Calculations on Co₃NiSi₈ (Pm-3m) with r2SCAN yield a volume of 13 Å³ per atom.
With r2SCAN+rVV10, we obtain for sulphur trioxide (P2₁/c) a volume of 13 Å³ per atom. In the lab, it shows a volume of 13.78 Å³/atom (diffraction).
With r2SCAN, we obtain for a disordered solid solution of Ba₄Nb₁.₂₅Ta₀.₇₅O₉ (P6₃/m) a volume of 18 Å³ per atom.
Calculations on a disordered solid solution of CdSn₀.₃₅Si₀.₆₅As₂ (I-42d) with r2SCAN+rVV10 yield a volume of 25 Å³ per atom.
Calculations on a disordered solid solution of MoSe₀.₂₃₃Te₁.₇₆₇ (P6₃/mmc) with r2SCAN+rVV10 yield a volume of 25 Å³ per atom.
Calculations on a disordered solid solution of ZnSnAs₀.₇₅P₁.₂₅ (I-42d) with r2SCAN+rVV10 yield a volume of 23 Å³ per atom.
With r2SCAN, we obtain for a disordered solid solution of Sr₀.₂₅Ba₀.₇₅NbO₃ (Pm-3m) a volume of 14 Å³ per atom.
Calculations on a disordered solid solution of Cu₂Cd₀.₅Mn₀.₅SiS₄ (Pmn2₁) with r2SCAN yield a volume of 19 Å³ per atom.